Calculated properties

SevenNet-l3i5 (machine-learned potential) gives VCrIr6 (space group P4/mmm) a bulk modulus of 326 GPa.
As measured, WBaO4 (I41/a) has a bulk modulus of 52 GPa (scheelite, 300 K, powder x-ray diffraction under pressure). PET-OMAD-S (machine-learned potential) gives tetragonal WBaO4 (starting from the I41/a structure) a bulk modulus of 61 GPa.
MACE-MPA-0 (machine-learned potential) predicts that CoPtFeMn (space group Imm2, No. 44) has a bulk modulus of 174 GPa.
DFT-LDA gives MnCuSrGe2 (space group I-4m2, No. 119) a bulk modulus of 83 GPa.
r²SCAN predicts that GaB2NAs2 (space group P3m1, No. 156) has a bulk modulus of 146 GPa.
r²SCAN predicts that AgRbC2 (space group P4_2/mmc, No. 131) has a bulk modulus of 26 GPa.
PET-OMat-S (machine-learned potential) predicts that Ni7Mn (space group R-3m, No. 166) has a bulk modulus of 193 GPa.
GGA-PBEsol gives La5BaS8 (space group I-4, No. 82) a bulk modulus of 77 GPa.
SevenNet-l3i5 (machine-learned potential) gives TiZr4ScGe4 (space group P4/m, No. 83) a bulk modulus of 123 GPa.
PET-OMAD-S (machine-learned potential) predicts that Ta8Zn (space group I4/mmm) has a bulk modulus of 179 GPa.
MACE-MPA-0 (machine-learned potential) gives IrCoGe2 (space group P2_1, No. 4) a bulk modulus of 124 GPa.
SevenNet-l3i5+D3(BJ) (machine-learned potential) predicts that CdHgZn2S4 (space group Pm) (on the lattice of CdHgZn2Se4) has a bulk modulus of 31 GPa.
PET-MAD-S 1.6 (machine-learned potential) gives SO3 (space group R-3c, No. 167) a bulk modulus of 208 GPa.
PET-MAD-S 1.6 (machine-learned potential) gives Ag2CuAsSe4 (space group Ama2) a bulk modulus of 39 GPa.
PET-OMat-S (machine-learned potential) predicts that Sn4Ru (space group P3_121, No. 152) has a bulk modulus of 73 GPa.
r²SCAN predicts that GaAl2As3 (space group P3m1) has a bulk modulus of 75 GPa.